| formula | symmetry | case | functional | remark | polycrystalline longitudinal sound velocity [km s⁻¹] | transverse acoustic velocity v_T in polycrystalline form [km s⁻¹] | Debye temperature from elastic constants [K] | measured |
|---|---|---|---|---|---|---|---|---|
| Mg5Co6Al | Immm, No. 71 | - | r2SCAN | - | 5.444 | 3.086 | 420.8 | - |
| MgCdPb2O4 | Pmm2, No. 25 | - | rev-vdW-DF2 | - | 2.452 | 1.277 | 163.8 | - |
| Ca6Ga2O | Fm-3m, No. 225 | - | SevenNet-l3i5 (machine-learned potential) | - | 4.462 | 2.529 | 284.3 | - |
| TiTaRe4 | F-43m | - | SevenNet-0 (machine-learned potential) | - | 4.677 | 1.651 | 219.3 | - |
| Cs2MnI6 | Fm-3m, No. 225 | - | SevenNet-l3i5 (machine-learned potential) | - | 1.311 | 0.674 | 63.34 | - |
| Ir7In | Fm-3m, No. 225 | - | PBEsol | - | 5.297 | 2.980 | 403.9 | - |
| MgZrPdHg | F-43m, No. 216 | - | PET-OMat-S (machine-learned potential) | - | 3.916 | 1.798 | 225.1 | - |
| ZrRuFePb | F-43m, No. 216 | - | SevenNet-0 (machine-learned potential) | - | 4.016 | 1.239 | 163.4 | - |
| SrB6 | Pm-3m, No. 221 | - | r2SCAN | - | 9.519 | 5.888 | 882.9 | Debye temperature = 889 K |
| Ti2CrRu | Fm-3m | - | SevenNet-l3i5 (machine-learned potential) | - | 5.885 | 2.446 | 338.0 | - |
| Heusler TiRu2Al | Fm-3m, No. 225 | - | SevenNet-0 (machine-learned potential) | - | 5.853 | 2.647 | 366.7 | - |
| L12 Cu3Ag | Pm-3m, No. 221 | - | SevenNet-0 (machine-learned potential) | - | 4.239 | 1.991 | 281.0 | - |
| Fe3Au8 | C2/m, No. 12 | - | PBEsol | - | 3.614 | 1.454 | 195.7 | - |
| Hf2Zr2CrN5 | Immm, No. 71 | FM ordering | PBEsol | - | 6.910 | 3.982 | 590.1 | - |
| FeCoNi6 | P4/mmm, No. 123 | - | r2SCAN | - | 6.239 | 3.364 | 506.4 | - |
| Cr3Sn | Pm-3n, No. 223 | - | SevenNet-0 (machine-learned potential) | - | 5.715 | 2.229 | 317.7 | - |
| Pt2Ni | Cmcm, No. 63 | lattice parameters set to Ir2Ni values | r2SCAN | - | 5.047 | 2.434 | 345.6 | - |
| WN | P6_3mc, No. 186 | - | PBEsol | - | 5.452 | 2.313 | 344.4 | - |
| GdC2 | C2/c | - | PBEsol | - | 4.757 | 2.546 | 351.0 | - |
| Cu7Ge | Fm-3m, No. 225 | - | PET-OMat-S (machine-learned potential) | - | 4.519 | 2.167 | 314.4 | - |
| NbW5Mo2 | P4_2/mmc, No. 131 | - | PBEsol | - | 5.561 | 3.031 | 401.3 | - |
| CrCo7 | P-6m2, No. 187 | - | r2SCAN | doubtful | 5.080 | 3.143 | 466.0 | - |
| Pb3SnS4 | Pm-3m | - | PBEsol | - | 3.816 | 2.144 | 242.2 | - |
| Al | - | - | EAM (force field) | - | 6.359 | 3.084 | 404.4 | longitudinal speed of sound = 6.42 km/s (polycrystal, 295 K), transverse speed of sound = 3.04 km/s (polycrystal, 295 K), Debye temperature = 398 K (fcc) |